First-principles data

r2SCAN+SOC run on TaWS3Se, neutral W vacancy in a sheet, 36-atom cell finished: D(E) averaged from about 0.4 eV below to about 0.4 eV above E_F = 0.423 states/eV per atom
HSE06 run on AuAg₂In in I4/mmm, neutral Au-site vacancy, pure-element reservoirs, 36-atom supercell (remark: doubtful: it includes the strain energy of another functional's geometry) finished: E_form = 0.8 eV
HSE06 run on Na4LiRuO4 in C2 finished: magnetization M = 0.3 Bohr magnetons per atom
PBEsol run on ordered NbGa₁.₅Al₁.₅ in P-4m2, Ta-for-Nb substitution, 1-in-8 replacement (remark: doubtful) finished: substitutional energy = 0.5 eV
PBEsol run on Cs₃Bi₂Cl₉ in P321, Pb-for-Bi substitution, 1-in-4 replacement finished: net spin magnetic moment per cell = 0.998 Bohr magnetons, maximum site-projected spin moment = 0.172 Bohr magnetons
r²SCAN run on In4NPAs2 in P-42m, S substituting for As, 1 in 8 finished: cell parameter a = 5.758 angstrom, lattice parameter c = 5.797 angstrom, mean dopant-site bond length (CN = 4) = 2.633 angstrom, volumetric strain based on volume per atom = -0.191 %
GW (G0W0@r2SCAN) run on CuAlTe2 in I-42d, In substituting for Al, 1 in 8 finished: calculated largest eigenvalue gap in the neighborhood of the Fermi level = 1.586 eV, calculated energy gap between occupied and unoccupied states = 1.586 eV [observed: undoped CuAlTe2 (I-42d): band gap 2.06 eV (approximate)]
WC run on Sc₂VC₂ in C2/c finished: heat of formation = -0.6 eV/atom
optPBE-vdW run on LaCN₂Cl in P2₁/m finished: mean atomic volume = 16 Å³ per atom [observed: volume 15.92 Å³/atom (diffraction)]
SCAN+rVV10 run on FeB2, (10-10) film, about 10 Å thick, with Mn for the outermost Fe (remark: doubtful) finished: electron work function = 4.6 eV
r²SCAN run on Ca5AuZn4 in P4/mmm, (110) surface, 10.2 Å film finished: D(E) averaged from about 0.2 eV below to about 0.2 eV above E_F = 0.799 states/eV per atom
HSE06 run on YAgAl in P-6m2, (11-20) surface plane, 4.6 Å thin film (remark: doubtful: the cells may differ in a second way, such as a distortion that only some of them made, so their differences needn't come from the stated change) finished: electron work function = 3.6 eV
PET-OMat-S (machine-learned potential) run on Sc₃NiGa₃Si₂ in P31m, neutral Ga-site vacancy, pure-element reservoirs, 27-atom supercell finished: E_form = 1.4 eV
HSE06 run on wolframite-type ScNbO₄, (010) surface plane, 11.3 Å thin film (remark: doubtful: the cells may differ in a second way, such as a distortion that only some of them made, so their differences needn't come from the stated change) finished: surface energy = 0.8 J/m^2
r2SCAN+SOC run on RhPt3 in R-3m, (11-20) surface, 6.9 Å film finished: electron work function = 4.9 eV
PBEsol run on MgZr3N in Pm-3m, Hf substituting for Zr, 1 in 24 finished: D(E) averaged from about 0.4 eV below to about 0.4 eV above E_F = 0.544 states/eV per atom
PET-OMat-S (machine-learned potential) run on HfZrCN in I-4m2 finished: shear modulus (VRH average) = 167.0 GPa, aggregate Young's modulus Y (VRH) = 406.4 GPa, second-order elastic constant C11 = 501.4 GPa, second-order elastic constant C12 = 109.3 GPa, second-order elastic constant C13 = 105.6 GPa, second-order elastic constant C33 = 509.1 GPa
HSE06 run on Ba3PdO4 in I4/mmm (remark: doubtful: it includes the strain energy of another functional's geometry) finished: heat of formation = -2.1 eV/atom
PET-OMat-S (machine-learned potential) run on Ba2CaMgN8 in C2 finished: heat of formation = -0.4 eV/atom
r²SCAN run on NaMgCuF6 in P312, (11-20) surface, 10.3 Å film (remark: doubtful: the run may have ended in a false, metastable or unconverged electronic or spin state) finished: conduction band minimum below the vacuum level = 7.6 eV
r²SCAN run on Hf₄CoBi₂ in I4/mcm, (100) surface plane, 10.9 Å thin film finished: average nearest-neighbor distance = 2.736 angstrom, slab thickness d between the centres of the outermost atoms = 9.529 angstrom, minimum nearest-neighbour distance = 2.553 angstrom
PET-OMat-S (machine-learned potential) run on HfZrTi₃N₅ in R3m, neutral Hf-site vacancy, pure-element reservoirs, 40-atom supercell finished: E_form = 2.6 eV
PET-OMat-S (machine-learned potential) run on YC in C2/m, neutral H interstitial, 24-atom cell, C-rich finished: E_form = -0.9 eV
r²SCAN run on UIr3B2 in P6/mmm, Rh substituting for Ir, 1 in 18 finished: D(E) averaged from about 0.4 eV below to about 0.4 eV above E_F = 0.613 states/eV per atom, DOS spin polarization near E_F = 53.73 %, net spin magnetic moment per cell = 12.88 Bohr magnetons, maximum site-projected spin moment = 2.312 Bohr magnetons
r²SCAN run on TiPtSi in Pnma finished: cell parameter a = 6.352 angstrom, length of lattice vector b = 3.792 angstrom, lattice parameter c = 7.346 angstrom [observed: a = 6.335, b = 3.801, c = 7.336 Å (powder XRD, on the paper's own axes)]
optB88-vdW run on SrCa2Pt8Pd in C2/m, neutral Pt vacancy (7-fold site), 36-atom cell finished: D(E) averaged from about 0.4 eV below to about 0.4 eV above E_F = 0.616 states/eV per atom
r²SCAN run on hexagonal antiperovskite NaBa₃N, neutral B at an interstitial site, supercell of 30 atoms finished: D(E) averaged from about 0.4 eV below to about 0.4 eV above E_F = 0.747 states/eV per atom
r2SCAN+D3(BJ) run on Nb₂VPd₉ in P4/mmm finished: D(E) averaged from about 0.4 eV below to about 0.4 eV above E_F = 0.647 states/eV per atom, DOS spin polarization near E_F = 32.83 %, maximum site-projected spin moment = 2.362 Bohr magnetons
HSE06 run on Cd₄HgS₄Te in Imm2, (100) surface plane, 4.2 Å thin film finished: average nearest-neighbor distance = 2.492 angstrom, slab thickness d between the centres of the outermost atoms = 3.761 angstrom, minimum nearest-neighbour distance = 2.450 angstrom
r2SCAN+rVV10 run on BaLa₂S₄ in I-42d, Sb-for-S substitution, 1-in-16 replacement finished: net spin magnetic moment per cell = 1 Bohr magnetons, maximum site-projected spin moment = 0.345 Bohr magnetons
TM run on SrGaAlS4 in P4/nbm, Sn substituting for Al, 1 in 4 (remark: doubtful: it includes the strain energy of another functional's geometry) finished: substitutional energy = 3.2 eV
r²SCAN run on Mn₂Co₃Al in Cmmm, (010) surface plane, 17.8 Å thin film finished: D(E) averaged from about 0.2 eV below to about 0.2 eV above E_F = 0.593 states/eV per atom, DOS spin polarization near E_F = 35.11 %, maximum site-projected spin moment = 3.557 Bohr magnetons